Within DFT (PBEsol), HgZn3Te4 (space group P3m1) is found to have an elastic stiffness c13 of 28.05 GPa, an elastic stiffness c33 of 93.94 GPa, an elastic stiffness c44 of 16.77 GPa, a VRH Poisson's ratio of 0.313, a polycrystalline longitudinal sound velocity of 3.405 km/s and a polycrystalline transverse sound velocity of 1.778 km/s. MnCr₂Se₄ (space group No. 2) (biaxial ε∥ = -2%, (001) plane) was studied in r2SCAN meta-GGA (remark: doubtful), where its cell volume per atom equals 19.8 Å3/atom. Within PET-OMat-S (machine-learned potential), ScTi₅W₂Zn₄ (space group No. 139) is found to have a ΔEf of -0.18 eV atom⁻¹. MgZn₂S₃ (space group No. 156) (under an applied pressure of 2 GPa) was studied in PET-OMAD-S (machine-learned potential), where its cell volume per atom equals 19.7 Å3/atom. ordered Sn₀.₅Ge₀.₅C (space group No. 65) was studied in r2SCAN meta-GGA, where its cell volume per atom equals 14.6 Å3/atom. Within PET-OMat-S (machine-learned potential), Ca2Zn2O2SeTe (space group P3m1) is found to have an elastic stiffness c44 of 20.15 GPa, a VRH Poisson's ratio of 0.299, a polycrystalline longitudinal sound velocity of 4.401 km/s, a polycrystalline transverse sound velocity of 2.356 km/s and a Debye temperature from elastic constants of 285.7 K. AuMgBi (space group No. 216) (under an applied pressure of 3 GPa) was studied in PET-OMAD-S (machine-learned potential) (remark: without LO-TO splitting), where its ω_max(Γ) equals 191 1/cm. MgCu2SiS2Se2 (space group Fmm2) was studied in DFT-LDA, where its CBM effective mass equals 0.19 m_e. Within r2SCAN meta-GGA, Mg₃Cd₃Se₅Te (space group No. 156) (uniaxial [0001] strain of -2.4%, laterally clamped) is found to have a lowest optical phonon frequency at Γ (imaginary shown as negative) of 20.60 1/cm. ThOHCl (space group No. 166) was studied in HSE06+D3(BJ), where its calculated min. direct gap equals 5.501 eV, its directional harmonic mean hole mass ⟨1/mh*⟩⁻¹ equals 0.833 m_e, its shear modulus (VRH average) equals 36.62 GPa, its E_VRH equals 90.45 GPa, its elastic stiffness c11 equals 200.8 GPa and its elastic stiffness c12 equals 50.90 GPa. Within DFT-LDA, Al4P2AsSb (space group R3m) (at 8 GPa) is found to have a calculated band gap of 0.00 eV. HfTi₂GaB (space group No. 123) was studied in AM05, where its ΔEf equals -0.40 eV atom⁻¹. CsMgSb (space group P4/nmm) was studied in DFT (PBEsol), where its ΔEf equals -0.62 eV atom⁻¹. β-magnesium silver antimonide was studied in r2SCAN meta-GGA (remark: without LO-TO splitting), where its ω_max(Γ) equals 208 1/cm. Within SevenNet-l3i5 (machine-learned potential), Cu3Ti-type Cu₃Sn (biaxial ε∥ = +0.8%, (001) plane) is found to have a cell volume per atom of 14.5 Å3/atom. When unstrained Cu3Sn (Pmmn) is measured, the volume is 14.05 Å³/atom (diffraction). CdHf₃N₄ (space group No. 221) was studied in PET-MAD-S 1.6 (machine-learned potential), where its ΔEf equals -1.36 eV atom⁻¹.